Q: What does rVV10 give for SnGeSb4Te8 (Cm)?
A: The lattice constant a is 28.24 Å, the lattice constant b is 4.391 Å, the lattice constant c is 7.613 Å, the density is 6.003 g/cm³, the mean distance to the nearest neighbour is 3.037 Å and the β of the conventional cell is 95.18 °.

Q: What does HSE give for an ultrathin sheet of ordered WS1.5Se0.5 (Cm) (2-layer) (remark: doubtful)?
A: The ionization energy is 5.17 eV.

Q: What does GGA-PBEsol give for a neutral silicon vacancy defect (VSi) (site 2 of 3) in a sheet of Si3H (32 atoms per supercell) (remark: doubtful)?
A: The net spin moment of the cell is 0.204 μB and the largest spin moment on one atom is 0.013 μB.

Q: What does GGA-PBE give for a (110) slab of Co2GaSn (P4/mmm) (4.3 Å thick film)?
A: The density of states within about 0.2 eV of the Fermi level is 1.407 states/eV per atom, the spin polarisation near the Fermi level is -70.33 % and the largest spin moment on one atom is 1.059 μB.

Task: estimate the GGA-PBE result for HfZrGe2O8 (I-4m2).
Answer: hole mass (harmonic mean over directions) 2.397 m_e

Task: estimate the rev-vdW-DF2 result for an ultrathin sheet of NbSTe (R3m) (2-layer) (remark: doubtful).
Answer: work function 5.10 eV

Q: What does GGA-PBE give for a carbon dopant on a nitrogen site (CN) (site 1 of 2) in Ti4N4SO (Cm) (sublattice concentration 1/12)?
A: The lattice constant a is 5.998 Å, the lattice constant b is 10.69 Å, the lattice constant c is 5.422 Å, the mean distance from the doped site to its 3 nearest neighbours is 2.015 Å and the change in volume per atom is 1.373 %.

Q: What does HSE give for Ge2SiN4 (Pm)?
A: The theoretical widest gap near the Fermi level is 4.470 eV and the theoretical gap between filled and empty levels is 4.470 eV.

Q: What does PBE+D3(BJ) give for an ultrathin sheet of 1T-SnSSe (4-layer) (remark: doubtful)?
A: The electron affinity is 5.04 eV.

Task: estimate the DFT-LDA result for a neutral oxygen interstitial (O_i) in HgIn (R-3m) (Hg-rich environment, 32 atoms per supercell) (remark: doubtful: it includes the strain energy of another functional's geometry).
Answer: defect formation energy -2.29 eV

Q: What does PBEsol+D3(BJ) give for a (001) slab of BaAg2SnS4 (I222) (4.2 Å thick film) (remark: doubtful: it includes the strain energy of another functional's geometry)?
A: The surface energy is 0.62 J/m2.

Task: estimate the r2SCAN+D3(BJ) result for CaCu5-type SrCu5 (P6/mmm).
Answer: density of states within about 0.4 eV of the Fermi level 0.400 states/eV per atom

Q: What does PBE0 give for β-gallium monosulfide?
A: The theoretical widest gap near the Fermi level is 3.060 eV and the theoretical gap between filled and empty levels is 3.060 eV.
Experiment gives it a band gap of 2.58 eV (2H beta layered hexagonal, 300 K, optical absorption).

Task: estimate the GGA-PBE result for a cadmium dopant on a palladium site (CdPd) in PdNi (R-3m) (with 12.5% cadmium).
Answer: lattice constant a 2.706 Å, lattice constant c 25.72 Å, mean distance from the doped site to its 12 nearest neighbours 2.747 Å and change in volume per atom 1.800 %

Task: estimate the r²SCAN result for In2AlAsSb2 (P3m1).
Answer: density of states within about 0.4 eV of the Fermi level 0.036 states/eV per atom

Q: What does PBE+D3(BJ) give for an ultrathin sheet of ordered GaTe0.5Se0.5 (R3m) (2-layer) (remark: doubtful)?
A: The ionization energy is 5.46 eV.